Simulation summary

GGA-PBEsol run on BiAsSe3 [P21/m] finished: average volume per atom = 26 Å³/atom
r²SCAN run on Mg2Sc6O [Fm-3m] finished: average volume per atom = 21 Å³/atom
GGA-PBEsol run on Ta2AlC MAX phase [P63/mmc] finished: average volume per atom = 14 Å³/atom
PET-MAD-S 1.6 (machine-learned potential) run on CaCdGa3 [I-4m2] finished: average volume per atom = 21 Å³/atom
N12 run on Ba2Ru4As3P [Amm2] finished: average volume per atom = 20 Å³/atom
GGA-PBEsol run on MnFe2PtPd2 [C2/m] finished: average volume per atom = 14 Å³/atom
r²SCAN run on In5GaTe8 [I-4], P = 0.5 GPa finished: average volume per atom = 33 Å³/atom
HSE06 run on NiAs-type BaO [P63/mmc], at 12 GPa finished: average volume per atom = 18 Å³/atom
PET-MAD-S 1.6 (machine-learned potential) run on KAt (potassium astatide) [F-43m] finished: average volume per atom = 70 Å³/atom
r2SCAN+D4+SOC run on AsPTe3 [C2/m] finished: average volume per atom = 27 Å³/atom
SevenNet-0+D3(BJ) (machine-learned potential) run on C5BCl2MnO5 [Fdd2], P = 3 GPa finished: average volume per atom = 14 Å³/atom; vs observed: C5BCl2MnO5 (Fdd2) at ambient pressure: volume = 17.30 Å³/atom (173 K, diffraction)
rev-vdW-DF2 run on Zr3SnSe6Te2 [P1], P = 2 GPa finished: average volume per atom = 26 Å³/atom
SevenNet-l3i5 (machine-learned potential) run on K2PdHg2Cl8 [C2/m] finished: average volume per atom = 30 Å³/atom
LDA run on TaNbSe5 [P4/nmm] finished: average volume per atom = 28 Å³/atom
r²SCAN run on La3CoGa5 [P-62m] finished: average volume per atom = 22 Å³/atom
SevenNet-0 (machine-learned potential) run on PbGe4S3Te2 [I4mm] finished: average volume per atom = 26 Å³/atom
r²SCAN run on HoFe3Cu2 [P6/mmm] finished: average volume per atom = 15 Å³/atom
HSE06 run on ceria (cerium dioxide) finished: average volume per atom = 13 Å³/atom; vs observed: volume = 13.20 Å³/atom (diffraction)
r²SCAN run on SrHgGeSe4 [Ama2], P = 3 GPa finished: average volume per atom = 26 Å³/atom; vs observed: SrHgGeSe4 (Ama2) at ambient pressure: volume = 27.61 Å³/atom (293 K, diffraction)
PET-OMAD-S+D3(BJ) (machine-learned potential) run on wurtz-stannite AgCd2GaS4, uniaxially strained by -2.4% along [001] finished: average volume per atom = 22 Å³/atom; vs observed: unstrained AgCd2GaS4 (Pmn21): volume = 23.30 Å³/atom (293 K, diffraction)
r2SCAN+rVV10 run on RuNi4Al5 [P3m1], P = 2 GPa finished: average volume per atom = 13 Å³/atom
r²SCAN run on Cu2HgGeTe4 [Fmm2] finished: average volume per atom = 29 Å³/atom
GGA-PBEsol run on RbCoF3 (rubidium cobalt fluoride) [P4/mmm] (remark: doubtful: it relaxed to a cell whose proportions differ from the given one's by over 8%) finished: average volume per atom = 14 Å³/atom
r²SCAN run on NaLi3O4 [P1], ordered Cm structure (remark: doubtful: the cells may differ in a second way, such as a distortion that only some of them made, so their differences needn't come from the stated change) finished: average volume per atom = 10 Å³/atom
SCAN run on KPH [P1] finished: average volume per atom = 25 Å³/atom
PET-MAD-S 1.6+D3(BJ) (machine-learned potential) run on PSeF3 [Pmn21], P = 8 GPa finished: average volume per atom = 14 Å³/atom
PET-OMat-S (machine-learned potential) run on Pt4GeTe5 [R-3m] finished: average volume per atom = 23 Å³/atom
HISS run on Pd3In2Sn3 [R-3m] finished: average volume per atom = 20 Å³/atom
MACE-MPA-0+D3(BJ) (machine-learned potential) run on C4Cl4S3 [P-1] (remark: doubtful: it relaxed to a cell whose proportions differ from the given one's by over 8%) finished: average volume per atom = 22 Å³/atom; vs observed: volume = 21.18 Å³/atom (180 K, diffraction)
HSE06 run on V2Al [I4/mcm] (remark: doubtful) finished: average volume per atom = 14 Å³/atom
r2SCAN+D3(BJ) run on CdSe (cadmium selenide) [R-3m] finished: average volume per atom = 27 Å³/atom; vs observed: CdSe (P63mc): volume = 28.05 Å³/atom (diffraction)
HSE06+D3 run on gamma-InSe [R3m], +2.4% biaxial strain in the (10-10) plane finished: average volume per atom = 31 Å³/atom